First-principles data

AcRbTe2 (P63/mmc, #194), using the CsAcTe2 cell parameters / PBEsol (remark: without LO-TO splitting) / highest zone-center phonon frequency 131 cm⁻¹
SiO2 (I-42d, #122) / PBEsol / mean electronic relative permittivity 2.238 / long-wavelength refractive index (mean over directions) 1.496 / birefringence (extraordinary less ordinary index) 0.004 [observed: SiO2 (phase not stated): electronic permittivity = 2.37; SiO2 (quartz, P3121): refractive index = 1.552 (single crystal, at 515 nm), size of the birefringence = 0.009 (approximate value)]
CrTe2 (Pa-3) / r2SCAN / computed band gap 0.00 eV
FeMgO4 (Pnc2, #30), using the MgRuO4 cell parameters / PBEsol+DMFT / computed band gap 0.00 eV
SnMgTe2 (R-3m, #166) / HSE12s / volume 29.2 Å³ per atom
w-BN (P63mc, #186), uniaxial strain ε = -4.5% along [11-20] / rSCAN / volume 5.7 Å³ per atom [observed: unstrained BN (F-43m): volume = 5.91 Å³/atom (diffraction)]
MnLa2O4 (I4/mmm, #139) / HSE12 (remark: doubtful: the run may have ended in a false, metastable or unconverged electronic or spin state) / computed band gap 2.94 eV
PbGe2Si5 (P3m1, #156) / r2SCAN / lowest optical phonon at the zone centre (negative if imaginary) 37.99 cm⁻¹